DFT-PBEsol predicts that orthorhombic TaTi [Cmmm] (-0.8% axial strain in the [100] direction) has a calculated electronic band gap of 0.00 eV.
GW (G₀W₀@PBE) predicts that tetragonal GaN$_2$Y [P$\bar{4}$m2] (in the unit cell of InGaN$_2$) has a calculated electronic band gap of 1.25 eV.
PBE0 gives cubic BaO$_3$Ti [Pm$\bar{3}$m] (Pmmm prior to relaxation) a calculated electronic band gap of 3.83 eV. Experiment gives it a band gap of 3.41 eV (thermal gap from high-temperature equilibrium conductivity (above 600 C), conductivity minimum vs PO2).
DFT (LDA) predicts that antiperovskite CFe$_3$Zn (biaxial ε$_∥$ = +0.8%, (001) plane) has a calculated electronic band gap of 0.00 eV.
HSE06@PBE gives tetragonal Ba$_2$S$_3$ [I4$_1$md] (+4.5% axial strain in the [001] direction) a calculated electronic band gap of 2.59 eV.
DFT-HSE06 predicts that cubic ordered SnSe$_{0.75}$S$_{0.25}$ [Pm$\bar{3}$m] (ε$_{biax}$ = +3.6% in the (111) plane, all other strains zero) has a calculated electronic band gap of 0.00 eV. Experimentally, unstrained SnSe0.75S0.25 (alloy, Pnma) has a band gap of 0.99 eV (77 K).
DFT-PBE gives rhombohedral ordered In$_{0.5}$Al$_{0.5}$As$_{0.5}$Sb$_{0.5}$ [R3m] a calculated electronic band gap of 0.00 eV.
HSE03 predicts that monoclinic O$_9$Pb$_3$Sn$_2$Ti [Pm] (biaxial ε$_∥$ = -0.8%, (001) plane) has a calculated electronic band gap of 2.87 eV.